Zr5Ga3 (space group P63/mcm) by DFT-r2SCAN => ρ_calc 6.76 g/cm^3, E_hull (compound itself excluded from the hull) 0 meV atom⁻¹, cohesive energy (E_coh) 5.20 eV atom⁻¹, DOS at the Fermi level 0.63 per eV per atom
cotunnite-type SnCl2 (space group Pnma) by r2SCAN+rVV10 => calculated energy gap 3.4 eV [measured: band gap = 3.9 eV]
MgTi2N (space group P63/mmc) by DFT-r2SCAN => magnetization M 0.0 μB per atom
rhombohedral Ca3Cu2Al7 (space group R-3m) by DFT-r2SCAN => ΔE_f -0.4 eV atom⁻¹
K2NiF4-type Sr2VO4, double counting: following, kelvin: 600 by PBEsol+DMFT at 600 K, paramagnetic => DMFT bandgap E_g in the PM phase 0.0 eV, DMFT mass enhancement 1/Z 2.3, γ_DMFT per f.u. 32.4 mJ/(mol K²), maximum persistent local magnetic moment along one axis in the paramagnetic state (DMFT) 0.8 μB, largest equal-time local moment along one axis in DMFT 1.56 μB [measured: Sr2VO4 (I4/mmm): band gap = 0.2 eV (film, optical conductivity)]
Mn2(CO3)(SeO3) (space group P21/m) by r2SCAN+U => V/N 12 Å³/atom
orthorhombic NiSBr (space group Pmmn) by r2SCAN+rVV10 => largest local moment 0.53 μB, net magnetization 0.00 T, magnitude of the spin polarisation P at the Fermi energy 0.0 %, energetic preference for ferromagnetism over the lowest-lying alternative ordering -25 meV per magnetic atom
orthorhombic Ce4BiO4Cl (space group Cmmm) by r2SCAN+rVV10 => largest local moment 0.91 μB, net magnetization 0.22 T, energetic preference for ferromagnetism over the lowest-lying alternative ordering 6 meV per magnetic atom